Simulation summary

Ni₂MoGe₃ (Pmc2₁), germanium-site aluminum (next to 4 Mo and 2 Ni), 1 in 12
functional: DFT-PBEsol
electronic DOS in a window of about ±0.4 eV centered on the Fermi energy: 0.336 states/eV per atom

Ca₄N₂ClI (R3̄m), (112̄0) surface, 9.2 Å film
functional: DFT-r2SCAN
conduction band minimum below the vacuum level: 1.83 eV

Cr₄AuGaC₂ (P6̄m2), neutral gallium-on-chromium antisite (site 1 of 2), 32-atom cell
functional: GAM
remark: doubtful: the cells may be in different spin or electronic states, so their differences needn't come from the stated change
electronic DOS in a window of about ±0.4 eV centered on the Fermi energy: 0.852 states/eV per atom

Sr₂Pd₂In₃ (C2/m), (001) surface, 20.9 Å film
functional: r2SCAN+D3(BJ)-ATM
surface formation energy: 1.02 J/m2

BaCu₂Al (Pmmn), (010) surface, 10.4 Å film
functional: vdW-DF2
remark: doubtful
electronic DOS in a window of about ±0.2 eV centered on the Fermi energy: 0.668 states/eV per atom

Al₂NP (Cm), (010) surface, 5.2 Å film
functional: HISS
conduction band minimum below the vacuum level: 3.98 eV

Pt₅Ni₇ (C2/m), (001) surface, 5.5 Å film
functional: DFT-PBEsol
avg. NN distance rNN: 2.519 Å
distance between the top and bottom atomic planes of the slab: 3.807 Å
min. internuclear distance: 2.462 Å

Ru₄Pd₄SbAs₃ (P4̄3m)
functional: MS-B86bl
average volume per atom: 16.4 Å³ per atom

MnO₂ (Fd3̄m)
functional: DFT-r2SCAN
remark: not the ground state
length of lattice vector a: 8.033 Å
measured: a = 8.029 Å (spinel (λ))

HfSnO₄ (I4̄m2), neutral hafnium vacancy, 30-atom cell, from the pure elements
functional: SCAN
remark: doubtful: it includes the strain energy of another functional's geometry
formation energy: 18.95 eV

HfTa₃Mn₈ (P3m1), manganese-site cobalt (site 4 of 4), 12.5% Co
functional: AM05
electronic DOS in a window of about ±0.4 eV centered on the Fermi energy: 1.343 states/eV per atom

Hf₂PtNiSi₂ (R3m), (112̄0) surface, 6.3 Å film
functional: DFT-HSE06
remark: doubtful: the run may have ended in a false, metastable or unconverged electronic or spin state
computed Eg: 0.00 eV

ScHfP₂ (I4₁/amd), (110) surface, 7.4 Å film
functional: r2SCAN+SOC
WF: 3.97 eV

Mg₂TiO₄ (P4₁22)
functional: SOGGA
formation energy per atom: -2.91 eV/atom
measured: Mg2TiO4 (Fd-3m): formation enthalpy -2164 kJ/mol (298 K)

Li₃AlGa₂O₆ (Cm)
functional: DFT-HSE06
length of lattice vector a: 5.321 Å
b-axis length: 9.216 Å
unit-cell edge length c: 5.465 Å
theoretical density: 3.711 g/cm3
avg. NN distance rNN: 1.791 Å
conventional unit cell angle β: 108.9 deg

Pt4CuAg3Bi8 (P-3m1)
functional: SOGGA
electronic DOS in a window of about ±0.4 eV centered on the Fermi energy: 0.389 states/eV per atom
formation energy referenced to the P3̄m1 phases of PtAgBi₂ and PtCuBi₂: 9.919 meV atom⁻¹

Ga₃SeS₂ (Cm)
functional: HISS
remark: doubtful
electron band mass: 0.47 m_e

Co4ZnGa3 (P4/mmm), (110) surface, 6.0 Å film
functional: DFT-HSE06
electronic DOS in a window of about ±0.2 eV centered on the Fermi energy: 0.209 states/eV per atom
spin polarisation in the vicinity of the Fermi level: 13.17 %
largest atomic spin magnetic moment: 1.801 Bohr magnetons

ZrAu₂Al (Fm3̄m), (110) surface, 7.0 Å film
functional: DFT-HSE06
remark: doubtful: it includes the strain energy of another functional's geometry
surface formation energy: 1.44 J/m2

AgCuGa (P-6m2)
functional: DFT-PBEsol
electronic DOS in a window of about ±0.4 eV centered on the Fermi energy: 0.285 states/eV per atom

Ga₃N₂As (P3m1), gallium-site silicon (site 3 of 6), 1 in 18
functional: DFT-r2SCAN
length of lattice vector a: 3.454 Å
unit-cell edge length c: 17.02 Å
average distance from the dopant site to its 4 nearest neighbors: 1.829 Å
lattice volume change on a per-atom basis: -0.029 %

YTlSSe (P6₃mc)
functional: DFT-r2SCAN
electron band mass: 0.46 m_e

Ti₅VGa₆ (Immm)
functional: DFT-r2SCAN
length of lattice vector a: 3.914 Å
b-axis length: 7.906 Å
unit-cell edge length c: 11.73 Å

Y₆Au₅Sn (Cmmm), (010) surface, 22.8 Å film
functional: PET-OMat-S (machine-learned potential)
surface formation energy: 0.87 J/m2

MnBiS₂Br (C2/m), manganese-site indium (next to 4 Br and 2 S), 1 in 6
functional: TM
remark: not the ground state
total spin magnetic moment of the cell: 24 Bohr magnetons
largest atomic spin magnetic moment: 4.393 Bohr magnetons

Ti₅Co₄Pd (P4/mmm), neutral titanium vacancy (site 3 of 3), 40-atom cell
functional: DFT-PBEsol
mean outward displacement of first-shell atoms from the defect site: -0.045 Å
max. displacement of host atoms: 0.170 Å

Ca₄Ag₁₆BiSb₃ (P4̄3m)
functional: DFT-r2SCAN
electronic DOS in a window of about ±0.4 eV centered on the Fermi energy: 0.346 states/eV per atom
formation energy referenced to the F4̄3m phases of CaAg₄Bi and CaAg₄Sb: -0.850 meV atom⁻¹

Sn₅Te₆ (C2/m), (110) surface, 18.6 Å film
functional: DFT (LDA)
WF: 4.88 eV

Co₅Pd (P3̄m1)
functional: BEEF-vdW
electronic DOS in a window of about ±0.4 eV centered on the Fermi energy: 1.017 states/eV per atom
spin polarisation in the vicinity of the Fermi level: -65.54 %
largest atomic spin magnetic moment: 1.811 Bohr magnetons

ε-In₂S₃
functional: DFT-HSE06
computed maximum bandgap in the neighbourhood of the Fermi energy: 1.425 eV
computed occupied-unoccupied gap: 1.425 eV
measured: In2S3 (β, I41/amd): band gap 2.0 eV

scheelite-type CaMoO₄, calcium-site hafnium, 1 in 4
functional: r2SCAN+rVV10
computed maximum bandgap in the neighbourhood of the Fermi energy: 2.740 eV
computed occupied-unoccupied gap: 0.191 eV
measured: undoped CaMoO4 (tetragonal scheelite, I41/a): band gap 3.79 eV (powder, UV-vis diffuse reflectance)

InGaAl₂N₄ (C2/m), (010) surface, 6.0 Å film
functional: DFT-r2SCAN
surface formation energy: 2.16 J/m2